[DFT-LDA] BaSi4 (barium silicide) (space group I4/mmm, #139), constrained to the BaAl4 lattice (remark: doubtful): electronic density of states near the Fermi level (within about 0.2 eV) = 0.373 states/eV per atom
[PBEsol+D3] potassium fluoride (space group Fm-3m, #225): cell volume per atom = 18.3 Å³ per atom [measured: volume 19.11 Å³/atom (diffraction)]
[GGA-PBEsol] CHf2N2Zr (space group P3m1, #156): single-crystal elastic constant C33 = 460.9 GPa, single-crystal elastic constant C44 = 203.6 GPa, unscreened plasma energy averaged over polarisation directions = 6.980 eV, basal-plane Drude plasma energy ħω_p = 7.193 eV, c-axis Drude plasma frequency = 6.533 eV, orientation-averaged ρλ product = 9.183 10⁻¹⁶ Ω m²
[GGA-PBEsol] InAlP2 (indium aluminum phosphide) (space group P3m1, #156), +1.6% (0001) biaxial strain: CBM effective mass = 0.19 m0
[r2SCAN+D3(BJ)] K2BrCl (space group P4/mmm): calculated band gap E_g = 5.44 eV
[r2SCAN meta-GGA] Rb2PtSi2 (rubidium platinum silicide) (space group P-3m1, #164) (remark: doubtful: the gap is so narrow that the bands may be inverted): CBM effective mass = 0.19 m0
[GGA-PBEsol] Mg3Al5 intermetallic (space group Amm2, #38): electronic density of states near the Fermi level (within about 0.4 eV) = 0.407 states/eV per atom, Γ-point frequency of the computational cell's topmost phonon branch = 307.8 cm-1, ΔE_mix vs. P63/mmc Mg and P63/mmc Al = 8.141 meV per atom
[PET-OMat-S (machine-learned potential)] Ni3Ti2S2 (nickel titanium sulfide) (space group R-3m, #166): frequency of the lowest Γ-point optical mode (negative values denote imaginary frequencies) = -77.34 cm-1
[GGA-PBEsol] marcasite-type iron diselenide, ε_[001] = -2%, uniaxial (remark: without LO-TO splitting): highest optical phonon frequency at Γ = 338 cm-1
[GGA-PBE] BeZnS2 (space group P-4m2): static dielectric constant ε_0 = 8.5
[MS2] SrZn2Sb2 (space group P-3m1) (remark: doubtful): electronic density of states near the Fermi level (within about 0.2 eV) = 0.036 states/eV per atom
[PET-MAD-S 1.6 (machine-learned potential)] AlBPSb (space group P3m1), at 3 GPa: cell volume per atom = 18.9 Å³ per atom